Simulation summary

| Crystal | Space group | Case | Functional | Remark | Result | experiment |
|---|---|---|---|---|---|---|
| gamma-gallium monoselenide | R3m, No. 160 | - | rVV10 | - | calculated bandgap 0.31 eV | band gap = 2.0 eV |
| HfZrN2 | P-6m2, No. 187 | -3.6% biaxial strain in the (0001) plane | PET-MAD-S 1.6 (machine-learned potential) | without LO-TO splitting | highest-frequency Γ mode without LO–TO splitting 676 cm-1 | - |
| CoPd2Fe | P2/m, No. 10 | - | DFT-r2SCAN | - | magnetic moment per atom 1.39 μ_B/atom | - |
| HfZrO4 (hafnium zirconate) | P-4m2, No. 115 | -2% uniaxial strain along [001] | PW91 | - | V/N 11.2 Å³/atom | - |
| GeS | - | sheet, -2% biaxial strain in its plane | HSE06@PBE | - | electron affinity χ 3.16 eV | - |
| Li2GeWSe6 | R3, No. 146 | on the lattice of Li2GeWS6 | DFT-PBEsol | - | DOS near E_F (about ±0.2 eV) 0.280 states/eV per atom | - |
| In2NSb | R3m, No. 160 | -1.5% uniaxial strain along [11-20] | DFT-r2SCAN | - | average strain perpendicular to the loading direction 0.470 % | - |
| ScBa2NbO6 | Amm2, No. 38 | - | DFT-PBE | - | calculated minimum direct band gap 1.863 eV | - |